Calculated properties

r2SCAN+rVV10 run on RbNbSeS2 in Cc finished: average volume per atom = 27 Å³ per atom
r2SCAN meta-GGA run on TiRh2 in Pnma finished: average volume per atom = 14 Å³ per atom
DFT (PBEsol) run on Tc5SiB2 in I4/mcm finished: average volume per atom = 12 Å³ per atom
r2SCAN meta-GGA run on CaAg2Tl in Fm-3m finished: average volume per atom = 22 Å³ per atom
r2SCAN meta-GGA run on Ti2NbIn in P4/mmm finished: average volume per atom = 18 Å³ per atom
r2SCAN meta-GGA run on MoTcAlSi2 in I4mm finished: average volume per atom = 14 Å³ per atom
r2SCAN meta-GGA run on NaAg2BiO4 in P2/c finished: average volume per atom = 14 Å³ per atom
vdW-DF-cx run on BiBrF2 in Pmmn finished: average volume per atom = 22 Å³ per atom
r2SCAN meta-GGA run on Be2As2Te in P2221 finished: average volume per atom = 21 Å³ per atom
r2SCAN+rVV10 run on KNbB2O6 in Pna21 finished: average volume per atom = 13 Å³ per atom
r2SCAN meta-GGA run on SrBeF4 in I41/a finished: average volume per atom = 12 Å³ per atom
vdW-DF-cx run on ThAl2C2 in P-3m1 finished: average volume per atom = 14 Å³ per atom
r2SCAN meta-GGA run on Ag2O3 in Fdd2 finished: average volume per atom = 13 Å³ per atom; vs experimental value: volume 12.36 Å³/atom (diffraction)
r2SCAN meta-GGA run on CaY2Al2 in Pmmn finished: average volume per atom = 29 Å³ per atom
r2SCAN meta-GGA run on LaPtSi in P-6m2 finished: average volume per atom = 22 Å³ per atom
r2SCAN meta-GGA run on TcOsB2 in P-6m2 finished: average volume per atom = 10 Å³ per atom
r2SCAN meta-GGA run on RuP6S2 in C2/m finished: average volume per atom = 18 Å³ per atom
DFT (PBEsol) run on Ba(SCN)2 in Pnnm finished: average volume per atom = 23 Å³ per atom; vs experimental value: Ba(SCN)2 (C2/c): volume 21.29 Å³/atom (diffraction)
r2SCAN meta-GGA run on MgMoN2 in P63/mmc finished: average volume per atom = 10 Å³ per atom; vs experimental value: volume 9.68 Å³/atom (298 K, diffraction)
r2SCAN+D4 run on Te2SeO7 in P-1 finished: average volume per atom = 16 Å³ per atom
r2SCAN+rVV10 run on Cs2Se2 in Immm finished: average volume per atom = 47 Å³ per atom
r2SCAN+rVV10 run on NaSnS in P-3m1 finished: average volume per atom = 29 Å³ per atom
r2SCAN+rVV10 run on Tl2PdBr2Cl2 in Cmmm finished: average volume per atom = 31 Å³ per atom
r2SCAN meta-GGA run on CuGa in P213 finished: average volume per atom = 14 Å³ per atom